compound	symmetry	system	functional	remark	result	expt.
ordered In0.2Al0.8P0.2As0.8	Cm	-	GGA-PBEsol	-	hole mass (harmonic mean over directions) 0.242 m_e	-
CoO	P42/mmc	-	SevenNet-0 (machine-learned potential)	without LO-TO splitting	top optical phonon 254 cm-1	CoO (distorted rocksalt, antiferromagnetic, Fm-3m): highest zone-centre phonon 363.1 cm⁻¹ (single crystal, 8 K, infrared reflectivity)
Ca2Bi2O7	C2/m	-	r²SCAN+D3(BJ)	without LO-TO splitting	top optical phonon 743 cm-1	-
Re9CN2	P-62m	-	r²SCAN+rVV10	-	density of states within about 0.4 eV of the Fermi level 0.423 states/eV per atom	-
ordered Ga0.6Al0.4Bi	I-4m2	-	GGA-PBEsol	-	lowest optical phonon at the zone centre (negative if imaginary) 29.86 cm⁻¹	-
SrCdAgSn2	I-4m2	-	r²SCAN	-	density 6.762 g/cm³; mean distance to the nearest neighbour 2.992 Å; lattice constant a 4.688 Å; lattice constant c 12.19 Å; mean distance from the Cd site to its 4 nearest neighbours 2.859 Å	-
BiTeF	P63mc	-	SOGGA	-	mean electronic relative permittivity 9.367; long-wavelength refractive index (mean over directions) 3.061	-
wurtzite-stannite Cu2CdSiSe4	-	+4.5% [100]/[001] shear strain	BLYP	-	theoretical smallest direct gap 0.407 eV	-
BiSbAlS4Br	Cm	-2.4% biaxial strain in the (001) plane	MACE-MPA-0+D3(BJ) (machine-learned potential)	-	energy relative to the unstrained cell 7.313 meV/atom; mean in-plane stress, positive in tension -2.114 GPa	-
Zr2GeSiO8	I-4	-	HSE	-	theoretical smallest direct gap 6.110 eV	-
Cu2ZnSnSe4	I-42m	-	GGA-PBEsol	-	energy of formation -0.4 eV/atom	Cu2ZnSnSe4 (I-4): formation enthalpy -0.50773 eV/atom (298 K, calorimetry from elements)
rutile WO2	P42/mnm	-	HISS	-	density of states within about 0.4 eV of the Fermi level 0.160 states/eV per atom	-
Fr2RhF5	P4/mmm	biaxial ε∥ = -1%, (001) plane	r²SCAN	-	lattice constant a 6.688 Å; lattice constant c 4.074 Å; density 5.867 g/cm³; mean distance to the nearest neighbour 2.278 Å; shortest distance from Rh to its first shell of neighbours 1.979 Å; longest distance from Rh to its first shell of neighbours 2.037 Å	-
MnGaGe	P4/nmm	biaxial ε∥ = -3.6%, (100) plane	HSE	doubtful; without LO-TO splitting	top optical phonon 273 cm-1	-
Sn2SeS3	R-3m	-2.4% biaxial strain in the (0001) plane	r²SCAN	doubtful	mean electronic relative permittivity 6.977; long-wavelength refractive index (mean over directions) 2.641	-
BaO	F-43m	-	r²SCAN	-	bulk modulus 53 GPa	BaO (rock salt, Fm-3m): bulk modulus 72 GPa (280 K, adiabatic, Hill average of single-crystal constants, ultrasonic pulse)